DFT results

Task: estimate the r²SCAN result for CdPa2O6 (Immm, #71).
Answer: mean atomic volume 13.0 Å3/atom

Q: What does r²SCAN give for Zn3GeTe2F6 (C2, #5)?
A: The mean atomic volume is 17.0 Å3/atom.

Q: What does r²SCAN give for Co7P4 (P-6m2, #187)?
A: The mean atomic volume is 10.8 Å3/atom.

Q: What does r2SCAN+U+rVV10 give for Ag5CrBr8 (Cmmm, #65)?
A: The mean atomic volume is 25.9 Å3/atom.

Q: What does r²SCAN give for CaCu4Si2 (Cmmm, #65)?
A: The mean atomic volume is 14.8 Å3/atom.

Q: What does r2SCAN+rVV10 give for C14H13IN2PdS (P-1, #2)?
A: The mean atomic volume is 11.2 Å3/atom.

Task: estimate the r²SCAN result for Mg4HfPt5 (P4/mmm, #123).
Answer: mean atomic volume 16.1 Å3/atom

Task: estimate the r2SCAN+rVV10 result for MnAs2S4 (C2/m, #12).
Answer: mean atomic volume 21.2 Å3/atom

Task: estimate the r²SCAN result for Hf2IrPd (Fm-3m, #225).
Answer: mean atomic volume 17.7 Å3/atom

Task: estimate the r²SCAN result for ScTiCu4ZnGa (P4/mmm).
Answer: mean atomic volume 13.7 Å3/atom

Q: What does r²SCAN give for MoNi8Ir2 (P-1, #2)?
A: The mean atomic volume is 11.7 Å3/atom.

Q: What does r²SCAN give for LaTcNiSi2 (I-4m2)?
A: The mean atomic volume is 17.4 Å3/atom.

Task: estimate the r²SCAN result for C15 ThIr2.
Answer: mean atomic volume 18.8 Å3/atom
Experiment gives ThIr2 (Fd-3m) a volume of 18.73 Å³/atom (diffraction).

Q: What does r2SCAN+rVV10 give for Hg2ReF6 (Cmmm, #65)?
A: The mean atomic volume is 16.1 Å3/atom.

Task: estimate the r²SCAN result for CuNiPdSe4 (Imma).
Answer: mean atomic volume 19.4 Å3/atom

Q: What does r²SCAN give for Na2Cu2B12O21 (C2/c, #15)?
A: The mean atomic volume is 10.5 Å3/atom.

Task: estimate the r²SCAN result for Mg13Co (C2/m, #12).
Answer: mean atomic volume 21.2 Å3/atom

Q: What does r²SCAN give for NaAu3Ge (Pa-3)?
A: The mean atomic volume is 18.8 Å3/atom.
In the lab, it shows a volume of 18.35 Å³/atom (diffraction).

Task: estimate the r²SCAN result for Mn2Zn6Ga (Fmmm, #69).
Answer: mean atomic volume 14.1 Å3/atom

Task: estimate the r²SCAN result for Sr2Pd3Ga4Al (P-4m2, #115).
Answer: mean atomic volume 20.1 Å3/atom

Task: estimate the r²SCAN result for MgZr (P-3m1).
Answer: mean atomic volume 23.3 Å3/atom

Q: What does r2SCAN+U give for Na4CrO4 (P-1)?
A: The mean atomic volume is 13.5 Å3/atom.

Task: estimate the r²SCAN result for CaCeCu2Si2 (P-3m1, #164).
Answer: mean atomic volume 19.6 Å3/atom

Q: What does r²SCAN give for PbTi(PO4)2 (C2/c, #15)?
A: The mean atomic volume is 13.3 Å3/atom.

Task: estimate the r²SCAN result for Ba2Pt4CuSb3 (P-4m2, #115).
Answer: mean atomic volume 23.1 Å3/atom

Task: estimate the r2SCAN+rVV10 result for KCdAsBr6 (P312, #149).
Answer: mean atomic volume 32.8 Å3/atom

Q: What does r²SCAN give for TlBi3O4I2 (Amm2, #38)?
A: The mean atomic volume is 23.3 Å3/atom.

Q: What does r²SCAN give for ZrTaMn2 (P4/mmm, #123)?
A: The mean atomic volume is 15.1 Å3/atom.

Task: estimate the r2SCAN+rVV10 result for K3WOS3Cl (Pca2_1, #29).
Answer: mean atomic volume 26.2 Å3/atom
As measured, it has a volume of 27.15 Å³/atom (diffraction).

Q: What does r2SCAN+rVV10 give for La6BiSe5 (C2/m)?
A: The mean atomic volume is 29.4 Å3/atom.

Q: What does r²SCAN give for Rb2PmTbO4 (P2/m)?
A: The mean atomic volume is 17.9 Å3/atom.

Q: What does r²SCAN give for Rb2PbW3O12 (R-3m, #166)?
A: The mean atomic volume is 15.8 Å3/atom.